DFT results

## K<sub>3</sub>Ta<sub>2</sub>AsS<sub>11</sub> in Cc, on the r2SCAN structure
G0W0 from r²SCAN results
calculated E<sub>gap</sub>: 3.33 eV
measured: optical gap = 2.21 eV (powder, electronic absorption spectroscopy)

## rock-salt RbF, on the r2SCAN structure
r²SCAN0 results
calculated E<sub>gap</sub>: 8.78 eV
measured: band gap = 10.3 eV

## farringtonite Mg<sub>3</sub>(PO<sub>4</sub>)<sub>2</sub>
PBEsol results
calculated E<sub>gap</sub>: 5.15 eV

## cotunnite-type BaH<sub>2</sub>
HSEsol results
calculated E<sub>gap</sub>: 3.59 eV

## HgTe in F-43m
revPBE results
calculated E<sub>gap</sub>: 0.00 eV
measured: band gap = 0.0 eV (300 K)

## CsHoZnTe<sub>3</sub> in Cmcm
optB88-vdW results
remark: 4f levels left out
calculated E<sub>gap</sub>: 1.34 eV
measured: band gap = 2.12 eV (orthorhombic, approximate)

## SnF<sub>4</sub> in I4/mmm
r²SCAN0 results
calculated E<sub>gap</sub>: 7.18 eV

## rhombohedral CsGeI<sub>3</sub>, on the r2SCAN+rVV10 structure
CAM-B3LYP results
calculated E<sub>gap</sub>: 3.42 eV
measured: band gap = 1.53 eV

## forsterite (Mg2SiO4) in Pnma, on the r2SCAN structure
GLLB-SC results
calculated E<sub>gap</sub>: 8.58 eV
measured: optical gap = 8.4 eV (optical absorption and reflectivity)

## defect chalcopyrite ZnGa<sub>2</sub>Se<sub>4</sub>, on the r2SCAN structure
HSE06 with spin-orbit coupling results
calculated E<sub>gap</sub>: 2.37 eV
measured: band gap = 2.2 eV (defect chalcopyrite, 298 K, approximate)

## monoclinic KClO<sub>3</sub>
HSE06+D3 results
calculated E<sub>gap</sub>: 7.29 eV
measured: band gap = 8.0 eV (reflection and photoemission yield spectra)

## CaZn<sub>2</sub>P<sub>2</sub> in P-3m1, on the r2SCAN structure
HISS results
calculated E<sub>gap</sub>: 1.81 eV

## chalcopyrite CdSiAs<sub>2</sub> in I-42d
r²SCAN0 results
calculated E<sub>gap</sub>: 2.44 eV
measured: band gap = 1.55 eV (chalcopyrite, 298 K, direct)

## berthierite (FeSb2S4) in Pnma
PBE0 results
calculated E<sub>gap</sub>: 2.64 eV

## HgIn<sub>2</sub>S<sub>4</sub> in Fd-3m, on the r2SCAN structure
HLE17 results
calculated E<sub>gap</sub>: 0.98 eV
measured: band gap = 2.0 eV (spinel)

## CsBiGeS<sub>4</sub> in P2<sub>1</sub>/c
HSE06+D3 results
calculated E<sub>gap</sub>: 2.54 eV
measured: CsBiGeS4 (monoclinic): band gap = 2.28 eV